Simulation summary

Crystal  Space group  Case  Functional  Remark  V/N [A^3/atom]  experimental value
pyrite-type silica  -  -  HSE06  -  7.2  SiO2 (P3221): volume 12.55 Å³/atom (diffraction)
monoclinic In2Ag2GeO6  C2/m  -  vdW-DF3-opt1  -  14.5  -
rhombohedral MoNiO3  R-3  +2% equibiaxial strain in (0001)  PBEsol  -  10.1  -
tetragonal ZnTi2Ge  I4/mmm  -  HSE12  -  15.1  -
rhombohedral Y2N  R-3m  -  MACE-MPA-0 (machine-learned potential)  -  20.9  -
tetragonal InCrHf2  P4/mmm  -  HSE06  -  19.1  -
tetragonal VTaSi2Sb2  P4mm  -  HISS  -  16.8  -
KGaGeSeS3  P1  -  PBEsol  -  27.2  -
orthorhombic indium niobate (InNbO4)  Cmcm  -  MACE-MPA-0 (machine-learned potential)  -  15.7  InNbO4 (P2/c): volume 11.96 Å³/atom (diffraction)
monoclinic ordered As2Se1.5Te1.5  Cm  -1% equibiaxial strain in (100)  r²SCAN+D3(BJ)  -  25.5  -
orthorhombic Au2InAg  Pmm2  -  r2SCAN  -  18.9  -
monoclinic InAgCu3  Cm  at 10 GPa  LDA  -  13.2  -
Hf4BN3  Pm-3m  -  mBEEF  -  11.8  -
hexagonal SrKCO3F  P-6m2  -1% equibiaxial strain in (0001)  PBEsol  -  15.7  unstrained SrKCO3F (P-6m2): volume 16.07 Å³/atom (293 K, diffraction)
monoclinic ordered Na0.5Li0.5AuF4  C2/m  -  r2SCAN  -  14.1  -
monoclinic CdGe2I6  C2/m  -  LDA  -  33.5  -
rhombohedral ordered Ga0.6Al0.4As0.8Sb0.2  R3m  -  r2SCAN  -  24.1  -
trigonal ordered NbS0.75Se1.25  P3m1  uniaxial strain ε = +2.4% along [1-100]  HSE06+D3(BJ)  -  20.0  -
trigonal InGeS3  P-31m  -  rVV10  -  23.2  -
trigonal Mo3TiS2Se6  P3m1  -  r²SCAN+D3(BJ)  -  20.1  -
trigonal Pd2ZrP2  P-3m1  -  SevenNet-0 (machine-learned potential)  -  16.9  -
Cr2CoAl3  P4/mmm  -  PBEsol  not the ground state  12.7  -
C15 Cr2Nb  -  uniaxial strain ε = +1.2% along [110]  PBEsol  -  13.6  unstrained Cr2Nb (Fd-3m): volume 14.13 Å³/atom (diffraction)
monoclinic ordered MoTe0.25S0.25Se1.5  Cm  -  HSE06+D3(BJ)  -  19.0  -
monoclinic ordered CsK1.5Na0.5H2F  C2  +1.5% equibiaxial strain in (001)  PBEsol  -  23.1  -
LiSbTe2  R-3m  -  PET-OMAD-S+D3(BJ) (machine-learned potential)  -  25.6  -
NaKTe  F-43m  -  r2SCAN  -  39.3  NaKTe (Pnma): volume 33.78 Å³/atom (diffraction)
Ga2S3  Cm  -  PET-MAD-S 1.6 (machine-learned potential)  -  24.1  Ga2S3 (Cc): volume 21.34 Å³/atom (294 K, diffraction)
cubic ordered GaSb0.75P0.25  P-43m  -  r²SCAN+rVV10  -  26.2  -
tetragonal GaZn2CuTe4  I-42m  -  Hartree-Fock  -  31.8  -
tetragonal Pd3CaB  P4mm  -  mBEEF  -  15.6  -
tetragonal Ru2LaSiGeN  I4mm  -  r²SCAN+rVV10+SOC  -  16.6  -